Calculated properties

Calculations on Pb4 S3 Se1 (No. 123) with SevenNet-0 (machine-learned potential) yield a cell volume per atom of 28 A^3/atom.

With PET-OMAD-S (machine-learned potential), we obtain for N6 Ti2 W3 Zr1 (No. 156) a cell volume per atom of 10 A^3/atom.

Calculations on In4 S1 Se2 Te1 (No. 156) (uniaxial strain ε = -3.6% along [11̄00]) with SevenNet-l3i5+D3(BJ) (machine-learned potential) yield a cell volume per atom of 30 A^3/atom.

Calculations on Fe1 Mn2 Ni9 (No. 65) (+2% isotropic strain within the (001) plane) with MEAM (force field) yield a cell volume per atom of 11 A^3/atom.

Calculations on Cu8O3S (P-42m) with DFT (PBEsol) yield a cell volume per atom of 14 A^3/atom.

Calculations on CdP₄ (cadmium tetraphosphide) (No. 92) with DFT (r2SCAN) yield a cell volume per atom of 21 A^3/atom. When CdP4 (P21/c) is measured, the volume is 20.67 Å³/atom (diffraction).

With optB88-vdW, we obtain for SnGe3O8 (P2) (+1% uniaxial strain along [001]) a cell volume per atom of 10 A^3/atom.

With PET-OMAD-S (machine-learned potential), we obtain for Ge1 Pd1 Pt1 (No. 6) (-0.8% isotropic strain within the (010) plane) a cell volume per atom of 15 A^3/atom.